MgRh6As4 (P-6m2): calculated and measured properties

Lattice constant c. Calculations give 3.612 Å with DFT-PBEsol. Experiment gives 3.612 Å (diffraction).

Lattice constant a. Calculations give 7.248 Å with DFT-PBEsol. Experiment gives 7.271 Å (X-ray diffraction).

Volume. Calculations give 15.5 Å³/atom with DFT-PBE and 15.16 Å³/atom with DFT-r2SCAN. Experiment gives 15.03 Å³/atom (diffraction).